Computed values

Calculations on γ-O₈P₂Zn₃ [P2₁/c, No. 14] with LDA yield a computed band gap of 3.90 eV.
Calculations on Ag₂HgMg₃Y₃ [Amm2, No. 38] with PET-OMAD-S (machine-learned potential) yield a bulk modulus of 54 GPa.
With PW91, we obtain for O₈Ti₃W [C222, No. 21] (-1.5% (010) biaxial strain) a largest spin moment on one atom of 0.475 μB.
Calculations on O₆Pb₂SnTi [I4mm, No. 107] with GGA-PBEsol yield a hole mass (harmonic mean over directions) of 0.615 m_e.
With PET-MAD-S 1.6 (machine-learned potential), we obtain for zinc-blende gallium phosphide [F4̄3m, No. 216] (remark: without LO-TO splitting) a highest zone-center phonon frequency of 350 cm-1. Measurements on it find a highest zone-centre phonon of 364.8 cm⁻¹ (far-infrared ellipsometry).
Calculations on C-type erbium disilicate with rigid-ion Morse (force field) yield a volume of 13.0 Å³/atom. As measured, Er2Si2O7 (P21/c) has a volume of 12.69 Å³/atom (diffraction).
Calculations on Al₂GaN₃ [P3̄m1, No. 164] (-1.2% (0001) biaxial strain) with GGA-PBE yield a computed band gap of 2.14 eV. In the lab, Al2GaN3 (alloy, P63mc) shows a band gap of 4.87 eV (film, optical transmittance and reflectance).
With GGA-PBE, we obtain for KLaTi2O6 [P4/mmm] (+3% biaxial strain in the (100) plane) (remark: doubtful) a hole mass (harmonic mean over directions) of 1.139 m_e.
With LDA, we obtain for Y3Sc2InN6 [P3m1] (remark: doubtful: it includes the strain energy of another functional's geometry) a formation energy of -1.77 eV/atom.
With GGA-PBEsol, we obtain for NiPt [R3̄m, No. 166] (+1.5% [0001]/[112̄0] shear strain) a net magnetic moment of 0.50 μB/atom. Experiment gives unstrained NiPt (disordered, Fm-3m) a saturation moment per atom of 0.25 μB (disordered, vibrating sample magnetometer).
With GGA-PBEsol, we obtain for Cl₂LiNaO₈ [Amm2, No. 38] (+1.2% (100) biaxial strain) a computed band gap of 5.42 eV.
Calculations on As₂Ge₂O₅ [P3̄m1, No. 164] with rev-vdW-DF2 yield a density of 5.249 g/cm³, a mean distance to the nearest neighbour of 2.212 Å, a lattice constant a of 3.271 Å, a lattice constant c of 12.81 Å and a mean distance from the As site to its 3 nearest neighbours of 2.073 Å.